| Crystal | Symmetry | System | Theory | Remark | Result | lab value |
|---|---|---|---|---|---|---|
| Co$_4$Rh | I4/m | under an applied pressure of 16 GPa | DFT (r2SCAN) | - | density of electronic states g(E) within roughly 0.2 eV on either side of the Fermi level 0.840 states/eV per atom; spin polarisation of the electronic states near the Fermi level -68.17 %; maximum local spin moment 1.916 μB | - |
| YO | Fm-3m | - | r2SCAN+SOC | - | density of electronic states g(E) within roughly 0.2 eV on either side of the Fermi level 0.394 states/eV per atom; avg. Fermi velocity v$_F$ 8.617 10⁵ m/s | - |
| Gd$_6$TaO$_{12}$ | R-3 | - | TM | - | magnetization M 2.16 μB per atom | - |
| La$_2$GeBr$_2$ | R-3m | lattice fixed to that of La$_2$SnBr$_2$ | r2SCAN+rVV10 | - | hole effective mass (harmonic mean over directions) 0.933 m₀ | - |
| HfMoSe3Te | Pm | - | rVV10 | - | magnetization M 0.14 μB per atom | - |
| BaMgMnO$_4$ | I4mm | - | DFT (r2SCAN) | - | ΔE$_f$ -2.40 eV/atom | - |
| BaRhSeO$_6$ | P312 | - | MACE-MPA-0 (machine-learned potential) | - | Voigt–Reuss–Hill shear modulus 35.22 GPa; Hill Young's modulus E$_H$ 93.17 GPa; second-order elastic constant C$_{11}$ 170.2 GPa; second-order elastic constant C$_{12}$ 75.02 GPa; second-order elastic constant C$_{13}$ 49.92 GPa; second-order elastic constant C$_{33}$ 118.2 GPa | - |
| ZnSe | - | initial structure: zinc blende | DFT (r2SCAN) | - | ΔE$_f$ -0.85 eV/atom | formation enthalpy -163 kJ/mol (298 K) |
| Al6MoO12 | R-3 | - | WC | doubtful: it includes the strain energy of another functional's geometry | ΔE$_f$ -2.82 eV/atom | - |
| Pt | Im-3m | - | AM05 | - | volume per atom 15.1 A^3/atom | Pt (Fm-3m): volume 15.08 Å³/atom (diffraction) |
| hexagonal SrNiO3 | P63/mmc | at 3 GPa | hybrid DFT (HSE06) | - | volume per atom 11.6 A^3/atom | - |
| Ag4Fe2Sn2Se7S | Pm | at 2 GPa | HSE12s | - | calculated band gap 1.29 eV | - |